DFT results

1. HgCd3SeTe3 (R3m): CAM-B3LYP computed E_g^dir 2.733 eV
2. LaYO3 (P-3m1), +2% uniaxial strain along [0001]: r2SCAN computed E_g^dir 4.500 eV
3. ZrS2Br2 (C2/m, No. 12): r2SCAN+D3(BJ)-ATM computed E_g^dir 1.721 eV
4. Ba2AuP (Fm-3m, No. 225): HSE06 computed E_g^dir 1.326 eV
5. ordered Mg0.5Zn0.5O (R3m, No. 160), +3.6% equibiaxial strain in (10-10): r2SCAN0 computed E_g^dir 4.180 eV [lab value: Mg0.5Zn0.5O (alloy, P63mc): band gap = 4.5 eV (film)]
6. TiRu2CN2 (Cm, No. 8): HSE06 (remark: doubtful: it relaxed to a cell whose proportions differ from the given one's by over 8%) computed E_g^dir 0.415 eV
7. MgSnTeO6 (P312): HSE06 computed E_g^dir 4.111 eV
8. ordered Ge0.25Sn0.75O2 (Pmmm, No. 47), at the lattice parameters of HfSn3O8: evGW@r2SCAN computed E_g^dir 2.226 eV
9. BiSbSSe2 (P3m1, No. 156), at the lattice parameters of InSbSSe2: optPBE-vdW (remark: doubtful: the gap is so narrow that the bands may be crossed or inverted) computed E_g^dir 0.133 eV
10. Mg2AuGaS4 (I-42m, No. 121): HSE06 computed E_g^dir 2.649 eV, reciprocal of the direction-averaged inverse hole effective mass 1.906 m_e
11. calcium monoaluminate (CaAl2O4) (P2_1/m, No. 11), uniaxial strain ∥ [100]: +1.2%: r2SCAN computed E_g^dir 5.877 eV
12. ScGaAl2N4 (Pm), at 8 GPa: DSH computed E_g^dir 5.064 eV